Computed values

formula & space group & theory & mean atomic volume [Å3/atom] & measured \\
\hline
CdZn4Se4Te & C2 & DFT (PBEsol) & 25 & - \\
LaGa3 & C2/m & PET-OMAD-S (machine-learned potential) & 21 & - \\
U2Co2Sn & P4/mbm & DFT (PBEsol) & 17 & - \\
Rb2Tl3AgO2S & Pmm2 & MS0 & 30 & - \\
K2BrClF2 & Fmm2 & DFT (PBEsol) & 23 & - \\
Ba2Bi2NiTe2O12 & R-3 & SevenNet-l3i5 (machine-learned potential) & 14 & - \\
Cu2HgGeTe3S & Cm & DFT (PBEsol) & 26 & - \\
Ti2PdPt & C2/m & PET-OMAD-S (machine-learned potential) & 15 & - \\
PbSiO3 & Pm-3m & DFT (PBEsol) & 10 & PbSiO3 (P2/c): volume 14.93 Å³/atom (diffraction) \\
cadmium diiodide & R-3m & r²SCAN+D3(BJ) & 36 & volume 35.47 Å³/atom (diffraction) \\
YSc3Sb4 & Cmmm & DFT (PBEsol) & 26 & - \\
Pt3Ag2 & P-3m1 & EAM (force field) & 15 & - \\
MgSc2B6 & P6/mmm & r²SCAN+SOC & 10 & - \\
Mn5Fe2 & C2/c & DFT (PBEsol) & 10 & - \\
Ac4CoCl5 & Immm & r²SCAN+rVV10 & 30 & - \\
Y6As4PBi & C2/m & DFT (r2SCAN) & 25 & - \\
InAl2P2Sb & I-4m2 & hybrid DFT (HSE06) & 25 & - \\
KScO2 & P63/mmc & MACE-MPA-0 (machine-learned potential) & 14 & - \\
Pt5Pd & P2/m & MACE-MPA-0 (machine-learned potential) & 16 & - \\
Cs2TlVSe4 & I-42m & DFT (r2SCAN) & 36 & - \\
La5Se4S & I4/mmm & DFT (PBEsol) & 27 & - \\
Zn4Al3 & P63/m & DFT (r2SCAN) & 15 & - \\
RbCl2F & P4/mmm & PET-MAD-S 1.6 (machine-learned potential) & 27 & - \\
Mg2Pb3S4Se & R-3m & DFT (PBEsol) & 23 & - \\
Ba2La2SiGe3 & Cm & hybrid DFT (HSE06) & 30 & - \\
Sc2SbAsO8 & P-1 & DFT (r2SCAN) & 11 & - \\
Au2In & Cmc21 & DFT (PBEsol) & 19 & - \\
Cd3Hg2STe4 & R3m & PET-OMat-S (machine-learned potential) & 34 & - \\
Co2PdNi5 & R3m & EAM (force field) & 12 & - \\
Mg2Cu4SiGeS6Se2 & Cm & DFT (PBEsol) & 19 & - \\
In3GaScAlP6 & C2 & MS0 & 24 & - \\
Sr3CaSc2Ag8Ge6 & Fmm2 & DFT (r2SCAN) & 22 & - \\